First-principles data

Formula	Symmetry	Case	Method	Remark	Result	experimental value
KSnH	P2_1/m	-	BEEF-vdW	-	electron effective mass m* 0.12 m0	-
Y5As	R-3m	-	DFT-r2SCAN	-	bulk elastic modulus 42 GPa	-
Ca2In	Cmcm	under 3 GPa	DFT-r2SCAN	-	density 3.688 g cm⁻³; average nearest-neighbor distance ⟨d_NN⟩ 3.227 Å; minimum first-shell coordination distance d_min of In 3.137 Å; maximum distance from In to its first-shell neighbors 3.867 Å	-
Ta2Sn3S10	P-3m1	-	rev-vdW-DF2	-	electronic density of states near the Fermi level (within about 0.4 eV) 0.260 states/eV per atom	-
ZnAl2O4 spinel	Fd-3m	+3.6% biaxial strain in the (111) plane, other dimensions held	DFT-PBEsol	-	electron effective mass m* 0.31 m0	-
Zn3SeTe2	C222	+1.5% isotropic strain within the (001) plane	DFT-HSE06	-	volume per atom 24.7 Å³ per atom	-
La2Pt2Pd4B	I4/mmm	+1% biaxial strain in the (001) plane	PET-MAD-S 1.6 (machine-learned potential)	-	E_strain 1.830 meV/atom; average of the two in-plane principal stresses (tension taken as positive) 1.648 GPa	-
MoRu2Al6	Fmmm	-0.5% isotropic strain within the (001) plane	SevenNet-l3i5 (machine-learned potential)	-	E_strain 0.517 meV/atom; average of the two in-plane principal stresses (tension taken as positive) -1.111 GPa	-
VCu6In	P4/mmm	on the lattice of VPd6In	DFT-r2SCAN	-	average nearest-neighbor distance ⟨d_NN⟩ 2.723 Å; mean Cu-site bond distance (CN = 12) 2.783 Å	-
Mn4C2PSe	P-6m2	-	r2SCAN+rVV10	doubtful: it includes the strain energy of another functional's geometry	formation enthalpy -0.17 eV/atom	-
C4H4Cl2HgN2O	P21/c	at 1.5 GPa	HSE06+D3	-	maximum distance from C to its first-shell neighbors 1.367 Å; volumetric strain -9.291 %	-
C6H4ClNO2	P1	under 4 GPa	HSE06+D3(BJ)	without LO-TO splitting	ω_max(Γ) 3276 cm^-1	-
Ca2SiTe4	Imma	Imma ordered phase, 46% dissimilar pairs	DFT-r2SCAN	doubtful: it includes the strain energy of another functional's geometry	formation enthalpy -0.75 eV/atom	-
RuPtCoAl3	P4mm	-3% isotropic strain within the (001) plane	DFT-PBEsol	-	strain perpendicular to the (001) plane 2.879 %	-
C2H5Cl	P21/c	at 2 GPa	rVV10	-	volume per atom 8.8 Å³ per atom	C2H5Cl (P21/c) at ambient pressure: volume = 11.05 Å³/atom (120 K, diffraction)
LuSF	P4/nmm	-	DFT-HSE06	-	bulk elastic modulus 117 GPa	-
PtPd3Ni2Si3	Amm2	+1.5% biaxial strain in the (001) plane, other dimensions held	DFT-r2SCAN	-	average nearest-neighbor distance ⟨d_NN⟩ 2.381 Å; minimum first-shell coordination distance d_min of Pd 2.388 Å; maximum distance from Pd to its first-shell neighbors 2.937 Å	-
Mo2ReS4Se2	Cm	-	rev-vdW-DF2	-	volume per atom 18.6 Å³ per atom	-
In2Al3AsBi4	R3m	-	optB88-vdW	-	formation enthalpy -0.06 eV/atom	-
Ba2ZnAl	Imm2	under biaxial strain of -2.25% in the (100) plane, other dimensions fixed	optB88-vdW	doubtful: the k-mesh, or the interpolation on it, may be too coarse	electronic density of states near the Fermi level (within about 0.2 eV) 0.768 states/eV per atom; avg. Fermi velocity v_F 3.629 10⁵ m/s; E_strain 7.731 meV/atom	-
MgYCu2	P6_3/mmc	under 10 GPa	DFT-r2SCAN	-	electronic density of states near the Fermi level (within about 0.2 eV) 0.675 states/eV per atom	-
CoRu2Ni3Si6	P4mm	-	DFT-PBEsol	-	formation enthalpy -0.55 eV/atom	-
CsRb2ReO4	I-42m	-	DFT-HSE06	doubtful: it includes the strain energy of another functional's geometry	energy relative to the I-4 ordering -8.121 meV/atom	-
In2Si2O7	C2/m	-	DFT-HSE06	-	volume per atom 12.0 Å³ per atom	volume = 11.89 Å³/atom (300 K, diffraction)